Q: What does PBE give for tetragonal Co2PtPd (#99) (-3.6% biaxial strain in the (110) plane)?
A: The magnetic moment is 1.11 μB per atom.

Q: What does r2SCAN+rVV10 give for LaYCu2Sb4 (P4mm) (+2.4% uniaxial strain along [100], other dimensions held)?
A: The DOS within ~0.2 eV of EF is 0.314 states/eV per atom.

Q: What does LDA give for tetragonal ordered RbTa0.5Nb0.5O3 (#123) (remark: doubtful)?
A: The hole conductivity effective mass (directional harmonic mean) is 1.323 m0.

Task: estimate the PBE result for monoclinic BiSbTe3 (#9) (at 1.5 GPa).
Answer: cell volume per atom 33.2 Å³/atom

Q: What does PBEsol give for HfTi3N2 (Pmn21) (-2.4% biaxial strain in the (001) plane)?
A: The cell volume per atom is 12.5 Å³/atom.

Q: What does PBE+D3 give for monoclinic CaGa4O7 (#15) (remark: doubtful)?
A: The hole conductivity effective mass (directional harmonic mean) is 1.761 m0.

Task: estimate the PET-OMat-S (machine-learned potential) result for body-centered cubic niobium.
Answer: cell volume per atom 18.3 Å³/atom
In the lab, it shows a volume of 18.07 Å³/atom (diffraction).

Q: What does MEAM (force field) give for CSi3 (R3m) (-2.4% biaxial strain in the (0001) plane) (remark: doubtful: it relaxed to a cell whose proportions differ from the given one's by over 8%)?
A: The cell volume per atom is 14.7 Å³/atom.